Simulation summary

* Zr<sub>8</sub>C<sub>3</sub>N<sub>5</sub> (C2/m), 54% unlike-species pairs, C2/m ordering: DFT (PBEsol) crystallographic density D<sub>x</sub> 7.138 g cm⁻³, average nearest-neighbor distance 2.290 Å, lattice parameter a 10.79 Å, b 3.253 Å, c-axis length 11.26 Å, angle β between the conventional lattice vectors a and c 100.2 degrees
* YTaO4 (I-4m2): DFT (PBEsol) crystallographic density D<sub>x</sub> 6.333 g cm⁻³, average nearest-neighbor distance 2.011 Å, lattice parameter a 3.987 Å, c-axis length 11.01 Å, average Y-site bond length (6 nearest neighbors) 2.253 Å [observed: YTaO4 (phase not stated): density = 7.5 g/cm³ (Nb-activated phosphor)]
* NaHgCl2 (P4/mmm): DFT (PBE) crystallographic density D<sub>x</sub> 4.684 g cm⁻³, average nearest-neighbor distance 2.856 Å, lattice parameter a 4.275 Å, c-axis length 5.712 Å, average Hg-site bond length (6 nearest neighbors) 2.967 Å
* Al8Te2Se3S3 (Cm): r2SCAN+D3(BJ) crystallographic density D<sub>x</sub> 3.299 g cm⁻³, average nearest-neighbor distance 2.422 Å, lattice parameter a 16.66 Å, b 3.764 Å, c-axis length 12.97 Å, angle β between the conventional lattice vectors a and c 95.97 degrees
* TaVO<sub>4</sub> (Cmmm): DFT (PBE) crystallographic density D<sub>x</sub> 7.255 g cm⁻³, average nearest-neighbor distance 2.003 Å, lattice parameter a 6.617 Å, b 6.743 Å, c-axis length 3.035 Å, average V-site bond length (6 nearest neighbors) 2.022 Å
* Ag<sub>2</sub>MnGeS<sub>4</sub> (I-42m): DFT (PBEsol) (remark: not the ground state) crystallographic density D<sub>x</sub> 5.358 g cm⁻³, average nearest-neighbor distance 2.418 Å, lattice parameter a 6.948 Å, c-axis length 6.055 Å, average S-site bond length (2 nearest neighbors) 2.325 Å
* W<sub>8</sub>CoPdSi<sub>2</sub> (P422): DFT (PBEsol) crystallographic density D<sub>x</sub> 16.15 g cm⁻³, average nearest-neighbor distance 2.499 Å, lattice parameter a 5.971 Å, c-axis length 4.881 Å, average Pd-site bond length (10 nearest neighbors) 2.564 Å
* Pb<sub>2</sub>Pd<sub>3</sub>Ga (R-3m): DFT (PBE) crystallographic density D<sub>x</sub> 11.42 g cm⁻³, average nearest-neighbor distance 2.767 Å, lattice parameter a 5.735 Å, c-axis length 12.31 Å, average Ga-site bond length (6 nearest neighbors) 2.636 Å
* Hf<sub>2</sub>CSi (Pmmn): DFT (r2SCAN) crystallographic density D<sub>x</sub> 10.52 g cm⁻³, average nearest-neighbor distance 2.346 Å, lattice parameter a 3.263 Å, b 5.110 Å, c-axis length 7.515 Å, average Hf-site bond length (6 nearest neighbors) 2.523 Å
* LaNi<sub>2</sub>GaSi (I4mm): DFT (PBE) crystallographic density D<sub>x</sub> 6.816 g cm⁻³, average nearest-neighbor distance 2.509 Å, lattice parameter a 4.175 Å, c-axis length 9.901 Å, average Ga-site bond length (5 nearest neighbors) 2.483 Å
* PbTiO<sub>2</sub>Se (P4/mmm): DFT (r2SCAN) crystallographic density D<sub>x</sub> 7.370 g cm⁻³, average nearest-neighbor distance 2.280 Å, lattice parameter a 3.993 Å, c-axis length 5.172 Å, average Se-site bond length (2 nearest neighbors) 2.586 Å
* HfNbN<sub>2</sub> (P-6m2): DFT (r2SCAN) crystallographic density D<sub>x</sub> 11.24 g cm⁻³, average nearest-neighbor distance 2.225 Å, lattice parameter a 3.036 Å, c-axis length 5.542 Å, average Nb-site bond length (6 nearest neighbors) 2.215 Å
* CsTlNb2O7 (P4/mmm): DFT (PBEsol) crystallographic density D<sub>x</sub> 6.229 g cm⁻³, average nearest-neighbor distance 2.109 Å, lattice parameter a 3.844 Å, c-axis length 11.46 Å, average Tl-site bond length (12 nearest neighbors) 2.720 Å
* antiperovskite Mn3GaC (Pm-3m): DFT (PBEsol) crystallographic density D<sub>x</sub> 7.687 g cm⁻³, average nearest-neighbor distance 2.037 Å, lattice parameter a 3.762 Å, average Ga-site bond length (12 nearest neighbors) 2.660 Å [observed: a = 3.899 Å (powder, diffraction)]
* rock-salt HfN (Fm-3m): DFT (PBE) crystallographic density D<sub>x</sub> 13.71 g cm⁻³, lattice parameter a 4.535 Å [observed: density = 14 g/cm³, a = 4.525 Å (rock-salt)]
* BAlAsSb (P3m1): DFT (PBEsol) crystallographic density D<sub>x</sub> 4.774 g cm⁻³, average nearest-neighbor distance 2.309 Å, lattice parameter a 3.757 Å, c-axis length 6.671 Å, average B-site bond length (4 nearest neighbors) 2.257 Å